With GGA-PBEsol, we obtain for tetragonal CuNi2Ti (P4/mmm) an atomic volume of 11.9 A^3/atom. Calculations on monoclinic CuV2 (P21/m) with HSE06 yield an atomic volume of 12.6 A^3/atom. With SevenNet-l3i5 (machine-learned potential), we obtain for tetragonal InN2Sc (P-4m2) (ε_[001] = -1.5%, uniaxial) an atomic volume of 15.2 A^3/atom. With GFN1-xTB (tight binding), we obtain for trigonal AsGa3P2 (P3m1) (biaxial ε_∥ = +3%, (0001) plane) an atomic volume of 24.0 A^3/atom. With rev-vdW-DF2, we obtain for trigonal PtS4Sn (P-3m1) (under 2 GPa pressure) an atomic volume of 19.6 A^3/atom. Experimentally, unstrained SeZn (P63mc) has a volume of 22.39 Å³/atom (diffraction). Calculations on wurtzite SeZn (ε_[11-20] = +0.5%, uniaxial) with PBEsol+U yield an atomic volume of 22.6 A^3/atom. With r²SCAN, we obtain for rhombohedral GeSi2Sn2 (R3m) (ε_[0001] = -1.6%, uniaxial) an atomic volume of 26.0 A^3/atom. With r²SCAN, we obtain for WC-type CMo (biaxial ε_∥ = +2%, (0001) plane) an atomic volume of 10.7 A^3/atom. With HSE06, we obtain for tetragonal La2Mg2Pd (I4/mmm) an atomic volume of 27.7 A^3/atom. With r²SCAN+D3(BJ)-ATM+SOC, we obtain for KLuSe2 (P-3m1) (-1% biaxial strain in the (10-10) plane) an atomic volume of 27.3 A^3/atom. Calculations on chalcopyrite AlGaP2 (biaxial ε_∥ = +3%, (001) plane) with r²SCAN yield an atomic volume of 21.0 A^3/atom. Calculations on AlGeP (Cm) with LDA yield an atomic volume of 20.9 A^3/atom. Calculations on hexagonal Cu2TaTi (P-6m2) with TM (remark: doubtful: the cell isn't fully relaxed) yield an atomic volume of 14.6 A^3/atom. With PBEsol+D3(BJ), we obtain for cubic AuBaSbSr (F-43m) an atomic volume of 30.0 A^3/atom. With HSE06, we obtain for cubic HfRuSn (F-43m) an atomic volume of 20.9 A^3/atom. Calculations on orthorhombic AlGa2Sb3 (F222) with BEEF-vdW yield an atomic volume of 24.7 A^3/atom. With r²SCAN, we obtain for hexagonal Cu5Sc (P6/mmm) an atomic volume of 13.7 A^3/atom. Calculations on rhombohedral BrCl2K (R-3m) with r²SCAN yield an atomic volume of 40.2 A^3/atom. With r²SCAN+D3(BJ)-ATM, we obtain for rhombohedral Hf2NZn (R-3m) (biaxial ε_∥ = +1.2%, (0001) plane) an atomic volume of 15.5 A^3/atom. Calculations on trigonal CuInPd4 (P3m1) with GGA-PBEsol yield an atomic volume of 15.2 A^3/atom. Calculations on hexagonal AlC2Hf4Se (P-6m2) with r²SCAN yield an atomic volume of 16.2 A^3/atom. With GGA-PBEsol, we obtain for trigonal AsGa2N2Sb (P3m1) an atomic volume of 17.1 A^3/atom. With LDA, we obtain for trigonal Cu3KSe2 (P-3m1) an atomic volume of 22.9 A^3/atom. Calculations on FeGa2 (Pmmm) with HISS yield an atomic volume of 16.5 A^3/atom. With r²SCAN, we obtain for In4GaP3Bi2 (Imm2) an atomic volume of 29.2 A^3/atom. Calculations on tetragonal Al2AuZr (P4/mmm) with MS-PBEl yield an atomic volume of 17.4 A^3/atom. Calculations on rhombohedral Gd2PtRu3 (R-3m) with GGA-PBEsol yield an atomic volume of 17.6 A^3/atom. Calculations on orthorhombic CN3Nb4 (Amm2) with vdW-DF3-opt1 yield an atomic volume of 10.9 A^3/atom. In the lab, unstrained O2Zr (P21/c) shows a volume of 11.73 Å³/atom (298 K, diffraction). Calculations on rutile-type O2Zr (P42/mnm) (biaxial ε_∥ = +2%, (001) plane) with PET-MAD-S 1.6 (machine-learned potential) yield an atomic volume of 13.2 A^3/atom. Experiment gives unstrained Sb (R-3m) a volume of 29.99 Å³/atom (78 K, diffraction). Calculations on A7 Sb (biaxial ε_∥ = +0.5%, (11-20) plane) with LDA yield an atomic volume of 29.9 A^3/atom. With optPBE-vdW, we obtain for hexagonal GeSn (P-6m2) (ε_[0001] = -3%, uniaxial) an atomic volume of 29.6 A^3/atom. Calculations on rhombohedral CdMgTe2 (R3m) with GGA-PBEsol yield an atomic volume of 33.8 A^3/atom.